{"compound": "layered lithium nickel oxide", "space_group": "#166", "system": "(0001) biaxial strain, ε = +1.5%", "method": "PW91", "remark": "doubtful: the average over energy may be far from the value at the Fermi level itself, and can even change the other way", "DOS within ~0.2 eV of E_F [states/eV per atom]": 0.594}
{"compound": "HfNbCN", "space_group": "P4/mmm", "system": "on the lattice of TiNbCN", "method": "PBEsol", "DOS within ~0.2 eV of E_F [states/eV per atom]": 0.304, "mean carrier speed at the Fermi energy [10⁵ m/s]": 8.956}
{"compound": "C40 VSi2", "space_group": "P6222", "lab value": "shear modulus = 147.9 GPa (single crystal, Hill average of measured single-crystal elastic constants), Young's modulus = 331 GPa, C11 = 357.8 GPa (experimental value quoted from Chu et al. 1996), C12 = 50.6 GPa (experimental value quoted from Chu et al. 1996), C13 = 68.1 GPa (experimental value quoted from Chu et al. 1996)", "method": "PBE", "DOS within ~0.2 eV of E_F [states/eV per atom]": 0.587, "Hill shear modulus [GPa]": 148.4, "E_VRH [GPa]": 347.0, "C11 [GPa]": 366.3, "C12 [GPa]": 56.18, "C13 [GPa]": 74.52}
{"compound": "dimolybdenum nitride", "space_group": "#166", "method": "PBE", "DOS within ~0.2 eV of E_F [states/eV per atom]": 0.568, "mean carrier speed at the Fermi energy [10⁵ m/s]": 4.112}
{"compound": "TiNbO₄", "space_group": "#65", "method": "LDA", "DOS within ~0.2 eV of E_F [states/eV per atom]": 0.545}
{"compound": "RuCuCo", "space_group": "#44", "system": "fixed RuIrCo cell", "method": "PBE", "DOS within ~0.2 eV of E_F [states/eV per atom]": 1.382, "mean carrier speed at the Fermi energy [10⁵ m/s]": 2.377, "electron spin polarization in an energy window around E_F [%]": 10.36, "max. atomic spin moment m_s [μB]": 1.381}
{"compound": "θ-CuGa₂", "method": "vdW-DF-cx", "DOS within ~0.2 eV of E_F [states/eV per atom]": 0.266, "mean carrier speed at the Fermi energy [10⁵ m/s]": 10.82}
{"compound": "ErYHgCd", "space_group": "#216", "method": "PBEsol", "DOS within ~0.2 eV of E_F [states/eV per atom]": 1.813, "mean carrier speed at the Fermi energy [10⁵ m/s]": 1.598, "electron spin polarization in an energy window around E_F [%]": -66.09, "max. atomic spin moment m_s [μB]": 2.422}
{"compound": "In₂BSb₃", "space_group": "#44", "system": "+1.2% strain applied along the [001] axis", "method": "r2SCAN+D4", "DOS within ~0.2 eV of E_F [states/eV per atom]": 0.045}
{"compound": "TiCrC₂", "space_group": "#166", "system": "(0001) biaxial strain, ε = +1.6%", "method": "PBEsol", "DOS within ~0.2 eV of E_F [states/eV per atom]": 0.559, "mean carrier speed at the Fermi energy [10⁵ m/s]": 2.654, "energy relative to the unstrained structure [meV/atom]": 8.773, "mean in-plane stress σ_∥ (positive = tensile) [GPa]": 9.533}
{"compound": "Ba₂TiVS₆", "space_group": "#164", "method": "LDA", "remark": "doubtful", "DOS within ~0.2 eV of E_F [states/eV per atom]": 0.326}
{"compound": "Sr2HfRuO6", "space_group": "C2/m", "method": "PBEsol", "DOS within ~0.2 eV of E_F [states/eV per atom]": 0.268, "electron spin polarization in an energy window around E_F [%]": -92.74, "max. atomic spin moment m_s [μB]": 1.381}
{"compound": "Sr2TiNbO6", "space_group": "P4/mmm", "method": "PBE", "DOS within ~0.2 eV of E_F [states/eV per atom]": 0.200}
{"compound": "hcp Zn", "space_group": "P63/mmc", "system": "+2% uniaxial strain along [0001], other dimensions held", "method": "LDA", "DOS within ~0.2 eV of E_F [states/eV per atom]": 0.194}
{"compound": "Ga2NAs", "space_group": "P3m1", "method": "revPBE+D3(BJ)", "DOS within ~0.2 eV of E_F [states/eV per atom]": 0.134}
{"compound": "CaCdO₂", "space_group": "#123", "method": "SCAN", "DOS within ~0.2 eV of E_F [states/eV per atom]": 0.067}
{"compound": "HfSi", "space_group": "Cmmm", "method": "rSCAN", "DOS within ~0.2 eV of E_F [states/eV per atom]": 0.437}
{"compound": "MnCoIr", "space_group": "Imma", "method": "r2SCAN", "remark": "not the ground state", "DOS within ~0.2 eV of E_F [states/eV per atom]": 0.812, "electron spin polarization in an energy window around E_F [%]": -24.21, "max. atomic spin moment m_s [μB]": 3.989}
{"compound": "Hg₂PBr", "space_group": "#160", "method": "RPBE", "DOS within ~0.2 eV of E_F [states/eV per atom]": 0.119}
{"compound": "bcc tantalum", "method": "PBE+SOC", "DOS within ~0.2 eV of E_F [states/eV per atom]": 1.353, "mean carrier speed at the Fermi energy [10⁵ m/s]": 5.973}
{"compound": "AgSbSe2", "space_group": "P4/mmm", "method": "PBE", "DOS within ~0.2 eV of E_F [states/eV per atom]": 0.290}
{"compound": "BaZrAl₈", "space_group": "#12", "system": "+2.4% strain applied along the [010] axis", "method": "r2SCAN", "DOS within ~0.2 eV of E_F [states/eV per atom]": 0.351, "axial stress under uniaxial loading (tensile positive) [GPa]": 1.673}
{"compound": "Ta₂GeTe", "space_group": "#44", "method": "PBEsol", "DOS within ~0.2 eV of E_F [states/eV per atom]": 0.248, "mean carrier speed at the Fermi energy [10⁵ m/s]": 3.779}
{"compound": "Au2Na", "space_group": "Fd-3m", "system": "on the lattice of Au2Pb", "method": "PBE", "DOS within ~0.2 eV of E_F [states/eV per atom]": 0.251}